First-principles data

crystal & symmetry & case & experiment & functional & cell volume per atom [Å³ per atom] \\
\hline
tetragonal AlN & P4$_{2}$/mnm, tetragonal & -2% (110) biaxial strain & unstrained AlN (P63mc): volume 10.43 Å³/atom (diffraction) & PBEsol & 11 \\
BaAuAgSnGe & C2 & - & - & PET-OMAD-S (machine-learned potential) & 24 \\
orthorhombic W$_{2}$RuNi & Pmm2, orthorhombic & +2% [001] uniaxial strain & - & r2SCAN & 14 \\
B2 YCd & Pm-3m & - & volume 25.72 Å³/atom (diffraction) & r2SCAN & 26 \\
hexagonal Ca$_{3}$Al$_{4}$Zn$_{2}$ & P$\bar{6}$2m, hexagonal & - & - & PBEsol & 21 \\
tetragonal ordered Ta$_{0.5}$Nb$_{0.5}$CoSi & P$\bar{4}$m2, tetragonal & - & - & WC & 15 \\
cubic CuTeF$_{6}$ & Fm$\bar{3}$m, cubic & - & - & r²SCAN-L & 17 \\
orthorhombic AgAuO$_{2}$ & Cmcm, orthorhombic & - & - & SevenNet-0 (machine-learned potential) & 16 \\